Simulation summary

AgSc₅Se₈ (F-43m) was studied in N12, where its formation enthalpy equals -1.34 eV per atom.
Within r2SCAN, F₂Rb₆STe (Fm-3m) is found to have a formation enthalpy of -1.87 eV per atom.
Within PET-OMat-S (machine-learned potential), La₂NiPdPt₈ (P-6m2) is found to have a formation enthalpy of -0.73 eV per atom.
hexagonal perovskite Ba₅Nb₄O₁₅ was studied in optB88-vdW (remark: doubtful: it includes the strain energy of another functional's geometry), where its formation enthalpy equals -3.31 eV per atom.
O₄SbTl (Cmmm) was studied in SOGGA, where its formation enthalpy equals -1.14 eV per atom.
Zn2SiO4-V (Imma) was studied in r²SCAN+rVV10, where its formation enthalpy equals -2.23 eV per atom. Measurements on Zn2SiO4 (willemite, R-3) find a formation enthalpy of -1645 kJ/mol (298 K).
Mg5In2Ga (I4/mmm) was studied in r²SCAN+SOC (remark: doubtful: it includes the strain energy of another functional's geometry), where its formation enthalpy equals -0.10 eV per atom.
Within r2SCAN, Co₄Rh₄Ru (Cm) (remark: doubtful: it includes the strain energy of another functional's geometry) is found to have a formation enthalpy of 0.11 eV per atom.
Within r2SCAN, ClCsF (I4/mmm) is found to have a formation enthalpy of -2.01 eV per atom.
CuInSe₃Sr (P2₁/m) was studied in PBEsol, where its formation enthalpy equals -0.92 eV per atom.
Within HSE06, Y2PdAs2 (P63mc) (remark: doubtful: it includes the strain energy of another functional's geometry) is found to have a formation enthalpy of -1.57 eV per atom.
Within HSE06, Ag₃RbSe₂ (C2/m) is found to have a formation enthalpy of -0.53 eV per atom.
Within r²SCAN+D3(BJ), F₂NbS₂ (P-1) is found to have a formation enthalpy of -2.09 eV per atom.
Mg₂SSe₂Zn (Cmc2₁) was studied in LDA (remark: doubtful: it includes the strain energy of another functional's geometry), where its formation enthalpy equals -1.11 eV per atom.
CoSnTcTi (F-43m) was studied in r²SCAN-L (remark: doubtful: it includes the strain energy of another functional's geometry), where its formation enthalpy equals -0.29 eV per atom.
Within AM05, Co₅Cu₂ (Immm) (remark: doubtful: it includes the strain energy of another functional's geometry) is found to have a formation enthalpy of 0.12 eV per atom.
Within r²SCAN+D3(BJ)-ATM+SOC, CaGa₅Sc₄ (P4/mmm) is found to have a formation enthalpy of -0.63 eV per atom.
Al₃Zr₂ (P4/m) was studied in r²SCAN+D3(BJ) (remark: doubtful: it includes the strain energy of another functional's geometry), where its formation enthalpy equals -0.53 eV per atom. As measured, Al3Zr2 (Fdd2) has a formation enthalpy of -270 kJ/mol (Knudsen effusion).
Within HSE06, Cs₃La₃S₅Te (Cm) is found to have a formation enthalpy of -1.99 eV per atom.
TaGa2Al (I4/mmm) was studied in optB88-vdW (remark: doubtful: it includes the strain energy of another functional's geometry), where its formation enthalpy equals -0.12 eV per atom.
MgZnTe2 (Pnma) was studied in PBEsol, where its formation enthalpy equals -0.50 eV per atom.
Within r2SCAN, CdEuPb (P6₃mc) (remark: doubtful: it includes the strain energy of another functional's geometry) is found to have a formation enthalpy of -0.57 eV per atom.
Within PBEsol, Ge₂MgO₃ (C2/m) is found to have a formation enthalpy of -1.56 eV per atom.
S₂Sb₆Te₇ (C2/m) was studied in GAM (remark: doubtful: it includes the strain energy of another functional's geometry), where its formation enthalpy equals 0.01 eV per atom.